Computed values

## Mo3 Ta5 (space group No. 107), $\mathrm{W_{Ta}}$ center (site 1 of 4), 1 in 20
r²SCAN results
lattice constant a: 4.551 Å
lattice constant c: 13.07 Å
mean distance from the doped site to its 14 nearest neighbours: 2.977 Å
change in volume per atom: -0.464 %

## Fe1 Sn2 (space group No. 69)
GGA-PBEsol results
lattice constant a: 5.246 Å
lattice constant b: 9.101 Å
lattice constant c: 9.118 Å

## Nb1 S2 (space group No. 166)
r2SCAN+D3(BJ) results
lattice constant a: 3.370 Å
lattice constant c: 18.13 Å
density: 4.386 g/cm³
mean distance to the nearest neighbour: 2.473 Å
mean distance from Nb to its 6 nearest neighbours: 2.473 Å
experiment: Nb1 S2 (rhombohedral, R3m): density 4.4 g/cm³ (298 K)

## Na2 Sc1 Se4 Y1 (space group No. 10)
HSE results
lattice constant a: 6.976 Å
lattice constant b: 4.028 Å
lattice constant c: 7.320 Å
β of the conventional cell: 108.5 °

## KInBr3 (space group P-3, no. 147), rubidium-on-potassium substitution (9-fold site), 1/8 substitution
HSE results
lattice constant a: 8.704 Å
lattice constant c: 11.05 Å
mean distance from the doped site to its 9 nearest neighbours: 3.655 Å
change in volume per atom: 0.841 %

## K1 Rh1 Se2 (space group No. 166), $\mathrm{Ca_{K}}$ center, 1 in 7
r²SCAN results
lattice constant a: 3.881 Å
lattice constant c: 20.65 Å
mean distance from the doped site to its 6 nearest neighbours: 3.088 Å
change in volume per atom: -1.853 %

## B3 Fe7 (space group No. 186), $\mathrm{C_{B}}$ center, 1 in 12
GGA-PBEsol results
lattice constant a: 6.948 Å
lattice constant c: 4.278 Å
mean distance from the doped site to its 6 nearest neighbours: 1.966 Å
change in volume per atom: -0.313 %

## A15 Ti$_{3}$Au, $\mathrm{Pb_{Ti}}$ center, 1 in 24
r²SCAN results
lattice constant a: 5.114 Å
mean distance from the doped site to its 14 nearest neighbours: 3.033 Å
change in volume per atom: 1.798 %

## ScPd6Sb (space group P4/mmm), Ga substituting for Sb, 1 in 4
r²SCAN results
lattice constant a: 5.603 Å
lattice constant c: 4.008 Å
mean distance from the doped site to its 12 nearest neighbours: 2.788 Å
change in volume per atom: -1.118 %

## Al1 Ga2 N3 (space group No. 157), $\mathrm{Si_{Ga}}$ center (site 1 of 2), 1 in 12
r²SCAN results
lattice constant a: 5.465 Å
lattice constant c: 5.129 Å
mean distance from the doped site to its 4 nearest neighbours: 1.779 Å
change in volume per atom: 0.037 %

## La2GaAl7 (space group P4mm)
r²SCAN results
lattice constant a: 4.332 Å
lattice constant c: 11.15 Å

## Ir1 Ru1 (space group No. 187)
r²SCAN results
lattice constant a: 2.718 Å
lattice constant c: 17.33 Å

## inverse Heusler Mn2CoGa (space group F-43m)
GGA-PBEsol results
remark: doubtful
lattice constant a: 5.664 Å
density: 8.721 g/cm³
mean distance to the nearest neighbour: 2.452 Å
shortest distance between two atoms: 2.452 Å
experiment: a = 5.877 Å (polycrystal, powder XRD)

## Ge1 O6 Sr2 Zr1 (space group No. 225)
r²SCAN results
lattice constant a: 7.925 Å

## Au2 Nb1 (space group No. 191), $\mathrm{Sb_{Au}}$ center, 1 in 18
r²SCAN results
lattice constant a: 4.665 Å
lattice constant c: 2.782 Å
mean distance from the doped site to its 11 nearest neighbours: 2.928 Å
change in volume per atom: 1.555 %

## Hf4 S2 Se5 Te1 (space group No. 6), $\mathrm{O_{Se}}$ center (site 5 of 5), 1 in 10
r2SCAN+D3(BJ) results
lattice constant a: 6.423 Å
lattice constant b: 3.720 Å
lattice constant c: 12.57 Å
mean distance from the doped site to its 3 nearest neighbours: 2.105 Å
change in volume per atom: -2.022 %

## Y3CuAl5 (space group P-62m)
r²SCAN results
lattice constant a: 6.987 Å
lattice constant c: 4.315 Å
density: 4.235 g/cm³
mean distance to the nearest neighbour: 2.765 Å
shortest distance between two atoms: 2.707 Å

## At2 Br1, 2D slab
r²SCAN results
lattice constant a: 4.735 Å
lattice constant b: 12.77 Å
height between the outermost atoms: 4.201 Å

## Ni2In-type MnCoGe, $\mathrm{Pb_{Mn}}$ center, 1 in 12
r²SCAN results
lattice constant a: 4.091 Å
lattice constant c: 5.444 Å
change in volume per atom: 3.358 %

## 4H-NbSe$_{2}$ (space group No. 187)
r2SCAN+D3(BJ) results
lattice constant a: 3.460 Å
lattice constant c: 25.20 Å
experiment: a = 3.44, c = 25.24 Å (4-layer polytype, refined powder X-ray diffraction)

## C2 Hf3 N3 Zr2 (space group No. 160)
r²SCAN results
lattice constant a: 3.253 Å
lattice constant c: 39.82 Å

## Nb5 S4 (space group No. 87), $\mathrm{Cl_{S}}$ center, 1 in 12
r²SCAN results
lattice constant a: 9.691 Å
lattice constant c: 3.320 Å
mean distance from the doped site to its 6 nearest neighbours: 2.898 Å
change in volume per atom: 0.165 %

## MgPtSn (space group P-62m), Ni substituting for Pt (next to 3 Mg and 6 Sn), 1 in 9
r²SCAN results
lattice constant a: 7.428 Å
lattice constant c: 3.535 Å
mean distance from the doped site to its 9 nearest neighbours: 2.745 Å
change in volume per atom: -1.786 %

## Pt4 Si4 Ti3 Zr1 (space group No. 6)
r²SCAN results
lattice constant a: 6.432 Å
lattice constant b: 3.823 Å
lattice constant c: 7.402 Å